First-principles data

Task: estimate the SevenNet-l3i5 (machine-learned potential) result for Tl$_{2}$In (I4/mmm) (remark: without LO-TO splitting).
Answer: top optical phonon 68 cm-1

Q: What does vdW-DF-C09 give for NiSnF6 (R-3) (remark: doubtful: it relaxed to a cell whose proportions differ from the given one's by over 8%; without LO-TO splitting)?
A: The top optical phonon is 535 cm-1.

Task: estimate the GGA-PBEsol result for Al$_{3}$Ga$_{3}$As$_{2}$Sb$_{4}$ (P3m1) (remark: without LO-TO splitting).
Answer: top optical phonon 348 cm-1

Task: estimate the r²SCAN result for Ga$_{2}$Sc$_{2}$LuN$_{5}$ (R$\bar{3}$m) (remark: without LO-TO splitting).
Answer: top optical phonon 665 cm-1

Task: estimate the GGA-PBEsol result for WTi$_{2}$ (I4/mmm) ((001) biaxial strain, ε$_{∥}$ = +3%, ε$_{⊥}$ = 0) (remark: without LO-TO splitting).
Answer: top optical phonon 264 cm-1

Q: What does HSE give for Ag2CdI4 (P-42m) (remark: without LO-TO splitting)?
A: The top optical phonon is 139 cm-1.

Q: What does GGA-PBEsol give for B20 AlPt (P2$_{1}$3) (uniaxial strain ε = +1.2% along [111]) (remark: without LO-TO splitting)?
A: The top optical phonon is 344 cm-1.

Q: What does GGA-PBEsol give for VW$_{2}$NbC$_{4}$ (Cmm2) (remark: without LO-TO splitting)?
A: The top optical phonon is 666 cm-1.

Task: estimate the HSE result for CuNiTa (P$\bar{6}$m2) (remark: without LO-TO splitting).
Answer: top optical phonon 274 cm-1

Q: What does r²SCAN give for Ru$_{2}$Mo$_{3}$Cr (R$\bar{3}$m) ((11$\bar{2}$0) biaxial strain, ε$_{∥}$ = +2.4%, ε$_{⊥}$ = 0) (remark: without LO-TO splitting)?
A: The top optical phonon is 353 cm-1.

Task: estimate the r2SCAN+rVV10 result for NbSnS$_{3}$Se (P3m1) (remark: without LO-TO splitting).
Answer: top optical phonon 366 cm-1

Q: What does HSE give for Cd$_{3}$AuCa (I4mm) (remark: without LO-TO splitting)?
A: The top optical phonon is 156 cm-1.

Task: estimate the r2SCAN+rVV10 result for SnPb$_{3}$S$_{4}$ (Amm2) (biaxially strained by -0.8% in the (001) plane) (remark: without LO-TO splitting).
Answer: top optical phonon 264 cm-1

Task: estimate the HSE result for CuMoNbTi (F$\bar{4}$3m) (biaxially strained by +1% in the (001) plane) (remark: without LO-TO splitting).
Answer: top optical phonon 240 cm-1

Task: estimate the r²SCAN result for PbSnNb$_{10}$ (C2/m) (uniaxial strain ε = -1.5% along [100]) (remark: without LO-TO splitting).
Answer: top optical phonon 249 cm-1

Q: What does rVV10 give for AgBS$_{2}$ (C2/c) (remark: without LO-TO splitting)?
A: The top optical phonon is 770 cm-1.

Q: What does r²SCAN give for WTiO$_{5}$ (Amm2) (remark: without LO-TO splitting)?
A: The top optical phonon is 872 cm-1.

Task: estimate the PBE0 result for KNaAg2C4N4 (P2/m) (at 4 GPa) (remark: without LO-TO splitting).
Answer: top optical phonon 2267 cm-1

Q: What does r²SCAN give for Al$_{5}$NbTi$_{2}$ (I4/mmm) (remark: without LO-TO splitting)?
A: The top optical phonon is 344 cm-1.

Task: estimate the LDA result for CdPbSe$_{2}$ (R3m) (remark: without LO-TO splitting).
Answer: top optical phonon 206 cm-1

Task: estimate the vdW-DF-cx result for SiTe$_{2}$ (silicon ditelluride) (Ibam) (remark: without LO-TO splitting).
Answer: top optical phonon 393 cm-1

Q: What does r²SCAN give for NiInF$_{6}$ (R$\bar{3}$) (uniaxial strain ε = +1.5% along [0001]) (remark: without LO-TO splitting)?
A: The top optical phonon is 595 cm-1.

Q: What does HISS give for ZnIr$_{2}$Sc$_{3}$ (P4/mmm) (remark: without LO-TO splitting)?
A: The top optical phonon is 362 cm-1.

Task: estimate the r²SCAN result for ordered CdS$_{0.2}$Te$_{0.8}$ (I$\bar{4}$) (remark: without LO-TO splitting).
Answer: top optical phonon 252 cm-1

Task: estimate the LDA result for IrBa$_{2}$H$_{5}$ (I4mm) (remark: without LO-TO splitting).
Answer: top optical phonon 1939 cm-1

Task: estimate the PET-OMat-S+D3(BJ) (machine-learned potential) result for ordered Mg$_{0.5}$Cd$_{0.5}$PbP$_{2}$ (I$\bar{4}$) (remark: without LO-TO splitting).
Answer: top optical phonon 360 cm-1

Task: estimate the r²SCAN result for LaPt5Al2 (I4/mmm) (remark: without LO-TO splitting).
Answer: top optical phonon 341 cm-1

Task: estimate the GGA-PBEsol result for ZrO2 (P42/nmc) (remark: without LO-TO splitting).
Answer: top optical phonon 641 cm-1
Measurements on it find a highest zone-centre phonon of 648 cm⁻¹ (tetragonal, powder, Raman spectroscopy).

Q: What does GGA-PBEsol give for PtPdW (Cmcm) (biaxially strained by +2.4% in the (100) plane) (remark: without LO-TO splitting)?
A: The top optical phonon is 211 cm-1.

Task: estimate the GFN1-xTB (tight binding) result for ordered Ge$_{0.7}$Sn$_{0.3}$ (Imm2) (remark: without LO-TO splitting).
Answer: top optical phonon 234 cm-1

Q: What does GGA-PBEsol give for La2Au (P-3m1) (on the lattice of La2Ir) (remark: without LO-TO splitting)?
A: The top optical phonon is 109 cm-1.

Task: estimate the GGA-PBEsol result for Sc2PAs (R-3m) (remark: without LO-TO splitting).
Answer: top optical phonon 317 cm-1